DFT results

Measurements on NdMnO3 (Pnma) find a Curie-Weiss temperature of 30 K (approximate, from linear high-temperature 1/chi, magnetic susceptibility). Within r²SCAN+U fit to orders, NdMnO3 (Pnma) is found to have a width of the magnon spectrum from mapping the energies of magnetic orders onto a spin model of 72 meV, a Weiss constant from a fit to ordered spin states of 265 K and a spin-wave stiffness D from energy mapping of 63 meV Å².
Within DFT-PBE, BeMnF4 (I-4) is found to have a density ρ of 1.90 g/cm3 and an E_coh per atom of 4.78 eV atom⁻¹.
ThNb4C5 (#166) was studied in DFT-r2SCAN, where its density ρ equals 8.88 g/cm3, its signed distance to the hull of all other phases (positive above) equals 84 meV atom⁻¹, its E_coh per atom equals 7.51 eV atom⁻¹ and its electronic density of states at the Fermi level N(EF) equals 0.33 per eV per atom.
NpSc2Hf2Pt5 (#63) was studied in DFT-r2SCAN, where its net spin moment equals 0.0 Bohr magnetons per atom.
Ba2ZnWO6 (Fm-3m) was studied in DFT-PBEsol, where its net spin moment equals 0.0 Bohr magnetons per atom.
Within DFT-PBE, BaZnAsH (#129) is found to have an E_form of -0.7 eV atom⁻¹.
NaAuCl2 (#140) was studied in DFT-r2SCAN, where its V/N equals 25 Å^3/atom.
Within DFT-r2SCAN, LaMg2RuO6 (#4) is found to have a V/N of 11 Å^3/atom.
Within DFT-r2SCAN, CaPt (#62) is found to have an E_form of -0.9 eV atom⁻¹.
Mn3O5 (#2) was studied in PET-OMat, quasi-harmonic to first order, on a structure that the potential relaxed and DFT didn't, where its αL (directional avg., 300 K, ML potential) equals 8.5 ×10⁻⁶ K⁻¹, its mean linear thermal expansion coefficient from 300 to 1000 K predicted by a machine-learning potential equals 10.3 ×10⁻⁶ K⁻¹, its average Grüneisen parameter at room temperature from a machine-learning potential equals 0.97 and its MLIP-predicted isochoric thermal pressure coefficient at room temperature equals 2.66 MPa/K.
Within r²SCANh, NaLiO (#139) is found to have an E_form of -1.5 eV atom⁻¹.
LaCu3Ga4O12 (#12) was studied in r²SCANh, where its energy gap at the r²SCANh level equals 2.02 eV.
Cs2CuCo(CN)6 (Fm-3m) was studied in r²SCAN+rVV10, where its E_form equals -0.1 eV atom⁻¹.
LiYZn2Si2 (#164) was studied in DFT-r2SCAN, where its bulk elastic modulus equals 77 GPa.
Within DFT-r2SCAN, LiCuMnS2 (#43) is found to have a V/N of 18 Å^3/atom.
Within DFT-r2SCAN, Na2W2Mo2O13 (Fmm2) is found to have a density ρ of 5.62 g/cm3, a signed distance to the hull of all other phases (positive above) of 59 meV atom⁻¹ and an E_coh per atom of 5.68 eV atom⁻¹.
Within r²SCAN+rVV10, PbB2O3F2 (#147) is found to have a density ρ of 5.89 g/cm3, a signed distance to the hull of all other phases (positive above) of 90 meV atom⁻¹ and an E_coh per atom of 5.80 eV atom⁻¹.
ZrCoGa5 (#123) was studied in DFT-r2SCAN, where its density ρ equals 7.48 g/cm3, its signed distance to the hull of all other phases (positive above) equals -36 meV atom⁻¹, its E_coh per atom equals 3.93 eV atom⁻¹ and its electronic density of states at the Fermi level N(EF) equals 0.32 per eV per atom.
Within PBEsol+DMFT at 600 K with a fixed double counting, paramagnetic, MgTi4MnBi2 (#140) (double counting: fixed, kelvin: 600) is found to have a computed paramagnetic-phase band gap from dynamical mean-field theory of 0.0 eV, a m*/m_DFT from DMFT of 1.5, a γ per formula unit (DMFT) of 43.9 mJ/(mol K²), a largest long-lived local moment along one axis in paramagnetic DMFT of 0.9 μ_B and a largest DMFT instantaneous on-site magnetic moment (z component) of 2.25 μ_B.
Within r²SCAN+rVV10, RbCrI3 (#2) is found to have an E_form of -1.0 eV atom⁻¹.
Ni3F10 (P-1) was studied in r²SCAN+U, where its V/N equals 12 Å^3/atom.
Within DFT-r2SCAN, LaCrIrO6 (#149) is found to have a r²SCAN-calculated μ_0M_s of 0.00 T.
Li3CuMn2S4 (#111) was studied in DFT-PBE, where its density ρ equals 2.95 g/cm3, its signed distance to the hull of all other phases (positive above) equals 22 meV atom⁻¹ and its E_coh per atom equals 3.71 eV atom⁻¹.
Li4UO5 (#87) was studied in DFT-PBEsol, where its density ρ equals 5.83 g/cm3.
Within DFT-r2SCAN, LuZn4 (#139) is found to have a bulk elastic modulus of 89 GPa.
U8O19 (P63/mcm) was studied in r²SCAN+U, where its bulk elastic modulus equals 141 GPa.
Within r²SCAN+D3, PtTeSe (P21) is found to have a density ρ of 8.82 g/cm3 and a signed distance to the hull of all other phases (positive above) of 125 meV atom⁻¹.
Within r²SCAN+rVV10, LaZrPN4 (#11) is found to have a density ρ of 5.80 g/cm3, a signed distance to the hull of all other phases (positive above) of 46 meV atom⁻¹ and an E_coh per atom of 6.23 eV atom⁻¹.
Within DFT-PBEsol, TaWFeB2 (Cmmm) is found to have a magnetization μ_0M (PBEsol) of 0.00 T.
When NaCrO2 (R-3m) is measured, the formation enthalpy is -876.5 kJ/mol (298 K, Kubaschewski's thermochemical tables). Within DFT-PBE, sodium chromite (NaCrO2) (#186) is found to have an E_form of -1.9 eV atom⁻¹.
TlSmS2 (#166) was studied in vdW-DF-cx, where its V/N equals 26 Å^3/atom.
ordered Ga0.5Al1.5O3 (#146) was studied in AFQMC on the volume (with the RPA's size correction and r²SCAN's curve), where its AFQMC equilibrium volume equals 8.84 Å^3/atom and its auxiliary-field QMC bulk modulus B equals 249 GPa.